DFT (PBEsol) run on CrMn2Co (Fm-3m), +2.4% biaxial strain in the (110) plane (remark: doubtful) finished: average volume per atom = 11.5 Å³ per atom
CHGNet 0.3.0 (machine-learned potential) run on Ga7AlN8 (Cm, no. 8), at p = 8 GPa finished: average volume per atom = 11.1 Å³ per atom
rVV10 run on CO2 (P42/mnm), at 1 GPa finished: average volume per atom = 12.7 Å³ per atom; vs experimental value: CO2 (Pa-3) at ambient pressure: volume 14.82 Å³/atom (150 K, diffraction)
PET-OMat-S (machine-learned potential) run on B20 RuGe, under uniaxial strain of +1.5% in the [001] direction finished: average volume per atom = 14.7 Å³ per atom
MACE-MPA-0 (machine-learned potential) run on BaCa3Au6Cu2 (R3m) finished: average volume per atom = 21.7 Å³ per atom
WC run on Co3Ni (P-6m2, no. 187) finished: average volume per atom = 10.5 Å³ per atom
r2SCAN+D4 run on InAl2C (P63/mmc, no. 194) finished: average volume per atom = 14.6 Å³ per atom
rVV10 run on TaPtSe2Te2 (P-3m1) finished: average volume per atom = 25.3 Å³ per atom